DFT results

Task: estimate the revPBE result for hexagonal K10N3I (space group P-6m2) (+1.2% [0001] uniaxial strain).
Answer: atomic volume 40.0 Å³ per atom

Q: What does LDA give for GeBiSbTe4 (space group R3m) (+1.6% uniaxial strain along [1-100])?
A: The atomic volume is 29.7 Å³ per atom.

Task: estimate the mBJ result for tetragonal YSi2VO8 (space group I-4m2) (in the InSi2VO8 lattice).
Answer: theoretical Eg (direct) 1.643 eV

Task: estimate the PBE result for orthorhombic Pd3FeSn2 (space group Pnma).
Answer: unit-cell parameter a 7.389 Å, unit cell dimension b 3.124 Å and lattice constant c 17.83 Å

Q: What does PBEsol give for tetragonal FeF2 (ferrous fluoride) (space group P4_2/mnm) (-2% [110] uniaxial strain) (remark: not the ground state)?
A: The magnetization M is 1.33 Bohr magnetons per atom.
As measured, FeF2 (amorphous) has a saturation moment per atom of 1.3 μB (film, approximate; saturated at high field, below 21 K, magnetization).

Task: estimate the MACE-MPA-0 (machine-learned potential) result for Y2TaNbO8 (space group C2).
Answer: minimum optical phonon frequency ω_min at the Γ point (imaginary modes negative) 110.4 cm-1

Task: estimate the PBEsol result for LaY3O6 (space group P3m1).
Answer: atomic volume 13.9 Å³ per atom

Task: estimate the PET-MAD-S 1.6 (machine-learned potential) result for Tl2CdTiTe4 (space group I-42m) (remark: without LO-TO splitting).
Answer: top zone-centre optical mode 266 cm-1

Q: What does MACE-MPA-0 (machine-learned potential) give for rhombohedral PbSn (space group R-3m) (ε_biax = -1.5% in the (10-10) plane)?
A: The strain energy per atom is 2.082 meV atom⁻¹ and the ⟨σ∥⟩ (tension positive) is -0.732 GPa.

Task: estimate the PBEsol result for monoclinic Ge2SiN4 (space group Cc) (ε_biax = -0.5% in the (001) plane) (remark: doubtful).
Answer: mh* (harmonic average over directions) 1.381 mₑ

Q: What does PBE give for monoclinic H4MgO2Cl2 (space group C2/m)?
A: The density is 1.749 g/cm³, the nearest-neighbor distance averaged over all atoms is 1.375 Å, the unit-cell parameter a is 8.183 Å, the unit cell dimension b is 8.508 Å, the lattice constant c is 3.733 Å and the lattice parameter β (conventional cell) is 106.4 deg.
When it is measured, a = 7.389, b = 8.55, c = 3.649 Å (powder, on the paper's own axes).

Q: What does PBE give for orthorhombic Ag3Cu4Al5 (space group Cmm2) (under 20 GPa)?
A: The density of electronic states g(E) within roughly 0.4 eV on either side of the Fermi level is 0.261 states/eV per atom.

Task: estimate the LDA result for L10 AuCu (space group P4/mmm) (ε_biax = -1% in the (001) plane).
Answer: density of electronic states g(E) within roughly 0.2 eV on either side of the Fermi level 0.242 states/eV per atom and ⟨σ∥⟩ (tension positive) -1.949 GPa

Q: What does PET-OMAD-S (machine-learned potential) give for monoclinic ordered Bi2Se1.5Te1.5 (space group C2)?
A: The formation energy per atom is -0.19 eV/atom.

Task: estimate the PBE+U result for tetragonal LiCrF4 (space group I4_1/amd).
Answer: magnetization M 0.50 Bohr magnetons per atom

Task: estimate the MACE-MPA-0+D3(BJ) (machine-learned potential) result for YTaO4 (space group P-4m2).
Answer: atomic volume 11.4 Å³ per atom
In experiments on YTaO4 (P2/c), the volume is 12.21 Å³/atom (diffraction).

Q: What does PET-OMat-S (machine-learned potential) give for orthorhombic RbVNiO6 (space group Imma)?
A: The bulk elastic modulus is 74 GPa.

Task: estimate the rigid-ion Morse (force field) result for orthorhombic BaSrZr2O6 (space group Amm2) (ε_biax = -1% in the (001) plane) (remark: doubtful).
Answer: strain energy per atom 3.187 meV atom⁻¹ and ⟨σ∥⟩ (tension positive) -3.563 GPa

Task: estimate the PBE result for Ba2LaTaO6 (space group R-3).
Answer: atomic volume 16.5 Å³ per atom

Q: What does MACE-MPA-0 (machine-learned potential) give for tetragonal Ba2LaTi3O8 (space group P4/mmm)?
A: The minimum optical phonon frequency ω_min at the Γ point (imaginary modes negative) is 72.72 cm-1.

Q: What does LDA give for a nanosheet of ordered W0.5Mo0.5Se2?
A: The ionization potential (IP) is 5.47 eV.

Q: What does HSE06@PBE give for LuGa2AlS6 (space group R3)?
A: The theoretical energy band gap is 2.01 eV.

Q: What does LDA give for In2Se (space group Pn-3m)?
A: The density is 3.783 g/cm³, the nearest-neighbor distance averaged over all atoms is 2.802 Å, the unit-cell parameter a is 6.471 Å and the average In-site bond length (2 nearest neighbors) is 2.802 Å.
Measurements on In2Se (phase not stated) find a density of 6.17 g/cm³.

Q: What does PBE give for a sheet of CoBi2Te4?
A: The magnetization M is 0.14 Bohr magnetons per atom.

Task: estimate the PBE result for cubic BaTiO3 (space group Pm-3m) (+3% biaxial strain in the (001) plane, other dimensions held).
Answer: strain energy per atom 24.93 meV atom⁻¹ and ⟨σ∥⟩ (tension positive) 9.573 GPa

Q: What does PBEsol give for RbLuAsI (space group R3m) (at 2 GPa)?
A: The low-frequency dielectric constant is 11.0.

Q: What does MACE-MPA-0 (machine-learned potential) give for In2GaAlO6 (space group Cm)?
A: The minimum optical phonon frequency ω_min at the Γ point (imaginary modes negative) is 32.68 cm-1.

Q: What does PET-OMAD-S (machine-learned potential) give for SnPb3C2Ge2 (space group P3m1)?
A: The formation energy per atom is 0.86 eV/atom.

Task: estimate the r2SCAN result for rhombohedral Si7Ge3Sn4 (space group R3m) (under 4.5 GPa).
Answer: (V − V0)/V0 -5.674 %

Q: What does PBE give for Cs2LaLuS4 (space group C2/m)?
A: The atomic volume is 30.6 Å³ per atom.

Q: What does RPBE give for a nanosheet of CrSnTe3?
A: The magnetization M is 0.60 Bohr magnetons per atom.

Q: What does EAM (force field) give for Co2Pd2Ni (space group R3m)?
A: The bulk elastic modulus is 170 GPa.